compound	symmetry	case	measured	functional	volume per atom [Å³/atom]
InTaN	No. 139	-	-	r2SCAN meta-GGA	15.3
MgRu3Sb3	No. 10	-	-	r²SCAN+rVV10	17.9
PdPt3Cu6	No. 11	-	-	r2SCAN meta-GGA	13.1
HfTi2O5	No. 9	-	-	r²SCAN+U	11.2
ZnMn3S4	No. 31	-	-	r2SCAN meta-GGA	21.0
K2InGaO4	No. 82	-	-	r2SCAN meta-GGA	16.4
LiCa4La6V6O26	P-3	-	-	r2SCAN meta-GGA	14.2
MgAlBO4	No. 62	-	volume 8.66 Å³/atom (diffraction)	r²SCAN+rVV10	8.6
Sc6Ga2N	No. 225	-	-	r2SCAN meta-GGA	18.8
LiMgGe3N5	No. 9	no spin	-	r2SCAN meta-GGA	11.2
CoSc2VN4	P-1	-	-	HSE06 hybrid DFT	10.1
CuCo2Se3	No. 10	-	-	r²SCAN+rVV10	16.0
V2NiCu	No. 10	-	-	r2SCAN meta-GGA	12.1
LaTiVO6	No. 2	-	-	r2SCAN meta-GGA	14.1
CoAgSnGe2	No. 4	-	-	r2SCAN meta-GGA	20.1
MgSi2Se5	C2221	-	-	r²SCAN+rVV10	25.1
La2NbO4	No. 87	-	-	r²SCAN+rVV10	16.7
BiFe12O19	No. 40	-	-	r²SCAN+U	11.0
Pt2GaB2	No. 148	-	-	r2SCAN meta-GGA	12.6
Sc3AsO6	P-1	-	-	r²SCAN+rVV10	12.1
Ni6Cu2Ge7Si	No. 6	-	-	r²SCAN+rVV10	13.4
quartz-type BPO4	P3121	-	volume 9.48 Å³/atom (diffraction)	r²SCAN0	9.4
Ca3LaNi2Co2N4	No. 35	-	-	r2SCAN meta-GGA	15.3
SrAlSbO4	No. 62	-	-	r2SCAN meta-GGA	14.8